DFT results

compound & space group & case & functional & remark & result & expt. \\
\hline
SrLaCuO4 & Cmmm & biaxial ε∥ = -2.4%, (001) plane & PBEsol & - & volume 12.6 Å³/atom & - \\
Ta2V3CN4 & Amm2 & - & PBE & - & density of states within about 0.2 eV of the Fermi level 0.402 states/eV per atom & - \\
AlPS4 & I222 & biaxial ε∥ = +1.6%, (001) plane & rev-vdW-DF2 & - & energy relative to the unstrained cell 2.130 meV/atom; mean in-plane stress, positive in tension 0.925 GPa & - \\
ordered ZnS0.5Te0.5 & P-4m2 & - & PBE & - & lowest optical phonon at the zone centre (negative if imaginary) 66.23 cm⁻¹ & - \\
ZrSeTe & P6_3mc & - & optB88-vdW & - & volume 29.2 Å³/atom & - \\
ordered In0.75Al0.25N & Cmmm & - & PBE & - & volume 12.0 Å³/atom & - \\
Hf2CSi & R-3m & - & PET-OMAD-S (machine-learned potential) & without LO-TO splitting & highest zone-center phonon 590 cm-1 & - \\
Cs2MoCl6 & Fm-3m & - & HSE03 & - & largest spin moment on one atom 1.778 μB & - \\
Hf2SnGeO8 & Immm & -1.6% biaxial strain in the (001) plane & PBE & - & longest distance from Sn to its first shell of neighbours 2.104 Å; strain normal to the (001) plane 0.420 % & - \\
ordered AlSb0.5As0.5 & P-4m2 & - & HSE06@PBE & - & calculated band gap 1.27 eV & - \\
ordered In0.5Al0.5P0.5Sb0.5 & R3m & biaxial ε∥ = +1%, (0001) plane & PBE & - & density of states within about 0.2 eV of the Fermi level 0.076 states/eV per atom; energy relative to the unstrained cell 1.784 meV/atom; mean in-plane stress, positive in tension 1.007 GPa & - \\
KAlMo2O8 & P-3m1 & biaxial ε∥ = +2.4%, (0001) plane & HSE06@PBE & - & calculated smallest direct gap 5.634 eV & - \\
ordered AlAs0.4Sb0.6 & I-4m2 & - & SevenNet-l3i5 (machine-learned potential) & - & bulk modulus 56 GPa & - \\
ordered Mg0.5Zn0.5O & R3m & (0001) plane strained biaxially by +2.4%, remaining dimensions unchanged & PBEsol & - & lowest optical phonon at the zone centre (negative if imaginary) 125.4 cm⁻¹; mean electronic relative permittivity 3.972 & - \\
wurtzite HgSe & - & - & PBE+D3(BJ) & - & bulk modulus 48 GPa & HgSe (zincblende, F-43m): bulk modulus = 50 GPa \\
δ-WN & P-6m2 & +1% biaxial strain in the (0001) plane & PBEsol & doubtful: the k-mesh, or the interpolation on it, may be too coarse & density of states within about 0.2 eV of the Fermi level 0.493 states/eV per atom & - \\
Ca5Si3 & I4/mcm & at the lattice parameters of Sr5Si3 & PBE & - & mean distance to the nearest neighbour 3.064 Å; mean distance from the Ca site to its first shell of neighbours 3.316 Å & - \\
cubic SrSnO3 & Pm-3m & uniaxially strained by -2% along [001] & PET-MAD-S 1.6+D3(BJ) (machine-learned potential) & - & volume 13.1 Å³/atom & unstrained SrSnO3 (Pnma): volume = 13.07 Å³/atom (diffraction) \\
ordered PdGe0.375Si0.625 & Cm & - & r²SCAN & doubtful: it includes the strain energy of another functional's geometry & formation energy -0.47 eV/atom & - \\
24R-SiC & - & +1.5% [11-20] uniaxial strain, lateral dimensions fixed & PBE & - & energy relative to the unstrained cell 3.322 meV/atom; uniaxial stress, positive in tension 6.951 GPa & - \\
Al6N5Sb & Cm & - & r²SCAN & - & volume 12.8 Å³/atom & - \\
cubic perovskite CsCdF3 & - & - & PBEsol0 & - & calculated smallest direct gap 6.996 eV & - \\
VN & P-62m & - & PBE & - & density 5.769 g/cm³; mean distance to the nearest neighbour 1.933 Å; lattice constant a 4.914 Å; lattice constant c 2.682 Å; shortest distance from V to another atom 1.881 Å & VN (Fm-3m): density = 6 g/cm³ \\
ordered CdSn0.5Ge0.5O3 & R3 & - & LDA & doubtful & hole mass (harmonic mean over directions) 2.561 m_e & - \\